DFT results

According to PET-OMAD-S (machine-learned potential), Ti6AgTe2 (P-62m) (remark: without LO-TO splitting) has a top zone-centre optical mode of 281 cm⁻¹.

At the PBEsol level, Sn3SSe2 (C2/c) (on the lattice of Pb3SSe2) (remark: without LO-TO splitting) shows a top zone-centre optical mode of 156 cm⁻¹.

At the PBEsol level, MnInAl (P4<sub>2</sub>/mmc) (remark: not the ground state; without LO-TO splitting) shows a top zone-centre optical mode of 314 cm⁻¹.

At the r2SCAN level, aluminium oxide (P6<sub>3</sub>/mmc) (at a pressure of 4 GPa) (remark: without LO-TO splitting) shows a top zone-centre optical mode of 891 cm⁻¹. As measured, Al2O3 (corundum, R-3c) at ambient pressure has a highest zone-centre phonon of 751 cm⁻¹ (ceramic, Raman backscattering).

According to PBEsol, NiCu2In4 (R-3m) (+3% biaxial strain in the (0001) plane, other dimensions held) (remark: without LO-TO splitting) has a top zone-centre optical mode of 230 cm⁻¹.

According to PET-OMat-S (machine-learned potential), VFeRhPt (Pmmm) (+1% [001] uniaxial strain) (remark: without LO-TO splitting) has a top zone-centre optical mode of 223 cm⁻¹.

At the HSE06 level, LiZrIrSi (F-43m) (remark: without LO-TO splitting) shows a top zone-centre optical mode of 424 cm⁻¹.

At the PBEsol level, Rb<sub>2</sub>SnTeO<sub>6</sub> (R3) (remark: without LO-TO splitting) shows a top zone-centre optical mode of 643 cm⁻¹.

At the AM05 level, NaLuTe<sub>2</sub> (R-3m) (remark: without LO-TO splitting) shows a top zone-centre optical mode of 167 cm⁻¹.

According to PET-MAD-S 1.6 (machine-learned potential), Ta8CuRuRh2 (I4/mmm) (at the lattice parameters of Zr8CuRuRh2) (remark: without LO-TO splitting) has a top zone-centre optical mode of 152 cm⁻¹.

According to AM05, LiSrP (P-6m2) (ε<sub>biax</sub> = -1.2% in the (11-20) plane) (remark: without LO-TO splitting) has a top zone-centre optical mode of 458 cm⁻¹.

At the HSE06 level, full-Heusler ZrRu<sub>2</sub>Sn (ε<sub>biax</sub> = -1% in the (001) plane) (remark: without LO-TO splitting) shows a top zone-centre optical mode of 233 cm⁻¹.

At the PBEsol level, CsRbK<sub>2</sub>Au<sub>2</sub>Sb<sub>2</sub> (Pm) (ε<sub>biax</sub> = -0.5% in the (001) plane) (remark: without LO-TO splitting) shows a top zone-centre optical mode of 180 cm⁻¹.

According to PBEsol, Mg<sub>8</sub>Cu<sub>2</sub>AlZn (P422) (-1% [001] uniaxial strain) (remark: without LO-TO splitting) has a top zone-centre optical mode of 307 cm⁻¹.

According to PBEsol, Li<sub>3</sub>AgCl<sub>4</sub> (R3m) (remark: without LO-TO splitting) has a top zone-centre optical mode of 407 cm⁻¹.

According to r2SCAN+D3(BJ), bismuth orthoniobate (Pbcn) (with the lattice vectors of BiVO<sub>4</sub>) (remark: without LO-TO splitting) has a top zone-centre optical mode of 785 cm⁻¹. In the lab, unstrained BiNbO4 (Pnna) shows a highest zone-centre phonon of 894 cm⁻¹ (powder, Raman scattering at room temperature).

At the HSE06 level, Rh<sub>2</sub>CoAl<sub>3</sub> (P4/mmm) (remark: without LO-TO splitting) shows a top zone-centre optical mode of 398 cm⁻¹.

According to HSE06, BaRhZn<sub>2</sub> (R-3m) (remark: without LO-TO splitting) has a top zone-centre optical mode of 190 cm⁻¹.

At the PBEsol level, ordered Ge<sub>0.25</sub>Si<sub>0.75</sub> (P-4m2) (at a pressure of 6 GPa) (remark: without LO-TO splitting) shows a top zone-centre optical mode of 522 cm⁻¹. In experiments on Ge0.25Si0.75 (diamond-type random alloy, Fd-3m), the highest zone-centre phonon is 502 cm⁻¹ (film, 300 K, Raman scattering).

At the LDA level, Au<sub>3</sub>AgCu<sub>2</sub> (P4/mmm) (remark: doubtful: it relaxed to a cell whose proportions differ from the given one's by over 8%; without LO-TO splitting) shows a top zone-centre optical mode of 220 cm⁻¹.

According to SevenNet-l3i5 (machine-learned potential), Sc2FeCuCo4C2 (I4/mmm) (at 8 GPa) (remark: without LO-TO splitting) has a top zone-centre optical mode of 628 cm⁻¹.

At the HSE06 level, Sc<sub>2</sub>NbSi<sub>2</sub> (P4/mbm) (remark: without LO-TO splitting) shows a top zone-centre optical mode of 385 cm⁻¹.

At the r2SCAN level, palmierite-type Ba3Nb2O8 (R-3m) (-2% biaxial strain in the (10-10) plane) (remark: without LO-TO splitting) shows a top zone-centre optical mode of 873 cm⁻¹.

At the PET-OMat-S (machine-learned potential) level, c-trizirconium tetranitride (ε<sub>biax</sub> = -2% in the (001) plane) (remark: without LO-TO splitting) shows a top zone-centre optical mode of 660 cm⁻¹.